DFT results

At the HSE06@PBE level, LiNbS3(11-20) surface in R3c, No. 161 (d_slab = 12.6 Å) shows an EA of 4.74 eV. According to PBEsol, Al substituting for Ir in Na2IrO3 in C2/m (16.7% Al) has a largest atomic spin magnetic moment of 0.670 μ_B. At the PET-OMat-S+D3(BJ) (machine-learned potential) level, ordered Cd0.5Hg0.5S in Pca2_1, No. 29 shows a mean atomic volume of 25.6 Å3/atom. At the PBE+D3(BJ) level, a sheet of orthorhombic SiP2 in Pbam (1 layer) shows a calculated direct gap Eg,dir of 1.304 eV. Measurements on bulk SiP2 (Pbam) find an optical gap of 1.89 eV (300 K, optical absorption). According to PET-OMat-S (machine-learned potential), Sn3CdZnSe5 in Cm, No. 8 has an E_form of -0.43 eV per atom. At the PBE+D3(BJ) level, Ga2CO(11-20) surface in P3m1, No. 156 (d_slab = 8.3 Å) (remark: doubtful) shows a DOS near EF (about ±0.2 eV) of 0.116 states/eV per atom. According to PBEsol, NaCl-type hafnium carbide has a DOS near EF (about ±0.2 eV) of 0.145 states/eV per atom. According to PBE, a (010) surface slab of ordered Hf0.5Zr0.5Si (thickness: approx. 11 Å, indexing: ordered cell, substitution: Nb for outermost Zr) has an average nearest-neighbor distance of 2.559 Å, a distance between the outermost atomic planes of 9.437 Å and a minimum distance d_min from a substitution site to any atom in the rest of the slab of 2.525 Å. At the PBE+D3(BJ) level, the neutral V_Al defect in zinc-blende aluminum arsenide (Al-rich limit, 32-atom supercell) (remark: doubtful: it includes the strain energy of another functional's geometry) shows a formation energy E_f of 4.28 eV. According to PBEsol, the Ga_Al defect (site 5 of 6) in Ti2NbMoAl12 in Pmmm, No. 47 (1 in every 24 substituted) has a DOS near EF (about ±0.4 eV) of 0.301 states/eV per atom. At the PBE level, magnesium germanium nitride in R3m, No. 160 (remark: doubtful: it includes the strain energy of another functional's geometry) shows an E_form of -0.33 eV per atom. According to LDA, ordered Sn0.5Ge0.5Bi2Te4 in C2/m, No. 12 has a calculated direct gap Eg,dir of 0.338 eV. According to PBEsol, HfTeF2 in P4/mmm has a cell parameter a of 4.103 Å, a lattice parameter c of 5.473 Å, a density of 6.203 g/cm^3 and an average nearest-neighbor distance of 2.223 Å. At the PBE level, zinc silicon nitride(11-20) surface in R-3m, No. 166 (d_slab = 5.7 Å) shows an average nearest-neighbor distance of 1.842 Å, an extent of the slab's atomic coordinates along the surface normal of 4.635 Å and a separation of the closest pair of atoms of 1.741 Å. According to LDA, a sheet of Sb2S2BrI in Pmn21 (1 layer) has an EA of 4.20 eV. At the PBEsol level, orthorhombic calcium titanate(001) surface (d_slab = 10.7 Å) shows an average nearest-neighbor distance of 1.947 Å, an extent of the slab's atomic coordinates along the surface normal of 9.847 Å and a separation of the closest pair of atoms of 1.760 Å. At the TPSS level, the Ga_Al defect (next to 1 As and 3 Sb) in Al3BiAsSb in P3m1, No. 156 (1 in every 12 substituted) (remark: doubtful: it includes the strain energy of another functional's geometry) shows a substitution energy of 0.09 eV. At the PBE+D3(BJ) level, TaW3S4Se4 in P3m1, No. 156 shows a cell parameter a of 3.253 Å and a lattice parameter c of 24.74 Å. According to PBE, the Al_Si defect (site 2 of 2) in ordered Ge1.5Si1.5N4 in C2, No. 5 (1 in every 6 substituted) has a cell parameter a of 9.471 Å, a length of lattice vector b of 6.755 Å, a lattice parameter c of 6.636 Å, a mean dopant-site bond length (CN = 4) of 1.891 Å and a relative change in mean atomic volume of 1.567 %. According to LDA, Mg2ZnO3 in Immm, No. 71 (remark: doubtful: it includes the strain energy of another functional's geometry) has an E_form of -2.41 eV per atom. At the PBE level, W2Mo5(0001) surface in R-3m, No. 166 (d_slab = 19.0 Å) shows an electron work function of 3.96 eV. According to LDA, SnGe2Sb2Te6 in Cm, No. 8 has a DOS near EF (about ±0.4 eV) of 0.216 states/eV per atom. According to PBE, GaAl3B2N6 in Cm has a mean atomic volume of 10.0 Å3/atom. At the PW91+SOC level, V substituting for W in WMoB4 in P-6m2 (25% V) shows a DOS near EF (about ±0.4 eV) of 0.314 states/eV per atom.